Computed values

r²SCAN predicts that GaZn4 in P-3m1 has a formation energy of 0.0 eV/atom.
PBE gives Tl3KO2F4 in Pmc21 a volume of 18 Å³/atom.
HSE06 gives BiSrNa in P4/nmm a computed least direct gap of 0.64 eV.
r2SCAN+rVV10 gives Tl2Sb4O9 in P3 a formation energy of -1.4 eV/atom.
DD-RSH-CAM with spin-orbit coupling gives CaI2 (calcium diiodide) in P-3m1 a computed excess of the least direct gap over the band gap by DD-RSH-CAM of 0.56 eV.
r2SCAN+rVV10 gives CaCs2I4 in I4/mmm a density of 3.87 g/cm³, an energy above competing phases of 28 meV/atom and a cohesive energy of 3.18 eV/atom.
HSE06 predicts that SrSnAs2 in P2/m has a computed band gap of 0.0 eV.
HSE06+D3 predicts that chalcopyrite CdSiAs2 in I-42d has a computed band gap of 1.7 eV. When it is measured, the band gap is 1.6 eV.
r2SCAN+rVV10 predicts that Te2I in P4/nmm has a states at Fermi level of 0.264 per eV per atom.
r2SCAN+rVV10 gives BiPb4TlPd2 in Cc a volume of 26 Å³/atom.
r2SCAN+rVV10 gives Cs2SnBr6 (cesium hexabromostannate(IV)) in P63mc a net magnetic moment of 0.0 μB/atom.
VASP (PBEsol with hybrid band edges) predicts that GaSe:Zn ([Zn] = 10^17.5 cm⁻³, growth temperature 700 °C, anion share 1) has a log10 of the holes per cm³ of 15.73, a log10 of the solubility per cm³ of 17.24 and a supersaturation of 0.0948 eV.